SiV3(110) in P42/n by r2SCAN => work function φ 4.1 eV; vs lab value: SiV3 (A15 (beta-tungsten structure), Pm-3n): work function = 4.4 eV ((001) face, previous measurement quoted)